Simulation summary

- AgHf$_{2}$LiPd$_{2}$ in No. 38: PBEsol (remark: without LO-TO splitting) ω$_{max}$(Γ) 468 cm⁻¹
- ordered Cd$_{0.75}$Mg$_{0.25}$S$_{0.25}$Te$_{0.75}$ in No. 160: r2SCAN (remark: without LO-TO splitting) ω$_{max}$(Γ) 283 cm⁻¹
- Zr3N4 in R-3m: PBEsol (remark: without LO-TO splitting) ω$_{max}$(Γ) 684 cm⁻¹
- Ge$_{2}$NbSb$_{2}$Zr in No. 99, -2% biaxial strain in the (001) plane: HSE06 (remark: without LO-TO splitting) ω$_{max}$(Γ) 255 cm⁻¹
- hafnium disulphide in No. 166: r²SCAN+D3(BJ) (remark: without LO-TO splitting) ω$_{max}$(Γ) 336 cm⁻¹ [observed: HfS2 (P-3m1): highest zone-centre phonon = 338 cm⁻¹ (Raman at room temperature)]
- EuGe$_{2}$Ir$_{2}$ in No. 139, on the lattice of CaIr2Ge2: MACE-MPA-0 (machine-learned potential) (remark: without LO-TO splitting) ω$_{max}$(Γ) 257 cm⁻¹
- GeS$_{2}$Se$_{4}$Sn$_{2}$ in No. 156: r²SCAN+rVV10 (remark: without LO-TO splitting) ω$_{max}$(Γ) 346 cm⁻¹
- ordered Ga$_{0.25}$Al$_{0.75}$As in No. 121: PBEsol (remark: without LO-TO splitting) ω$_{max}$(Γ) 371 cm⁻¹
- RbAlPH in P63mc: r2SCAN (remark: without LO-TO splitting) ω$_{max}$(Γ) 1709 cm⁻¹
- Ti$_{3}$W$_{5}$ in No. 5: SevenNet-l3i5 (machine-learned potential) (remark: without LO-TO splitting) ω$_{max}$(Γ) 236 cm⁻¹
- Au$_{2}$GeHgTe$_{4}$ in No. 121, +1% uniaxial strain along [100], other dimensions held: r2SCAN (remark: without LO-TO splitting) ω$_{max}$(Γ) 203 cm⁻¹
- CsHSe in No. 160: PET-OMAD-S (machine-learned potential) (remark: without LO-TO splitting) ω$_{max}$(Γ) 2276 cm⁻¹